DFT results

Compound; Symmetry; System; Theory; Computed VBM–CBM gap [eV]; experimental value
PtPdCdIn; Pmmm; -; optPBE-vdW; 0.00; -
TaCo4Ga3; I4/mmm; -; r2SCAN+SOC; 0.00; -
Ru2GeSi; P2_1; (010) plane strained biaxially by +2.4%, remaining dimensions unchanged; LDA+SOC; 0.00; unstrained RuSi0.5Ge0.5 (alloy, P213): band gap 0.2 eV (electrical transport)
LaInTeSe; R3m; -; mTASK; 1.45; -
YFe2Al2; I4/mmm; -; PBEsol; 0.00; -
BaAu2Al2; C2/m; at p = 0.5 GPa; optB86b-vdW; 0.00; -
MnCu2Zn; P4/mmm; -; BEEF-vdW; 0.00; -
Pb4SbAsBr2; I-4m2; -; WC; 0.00; -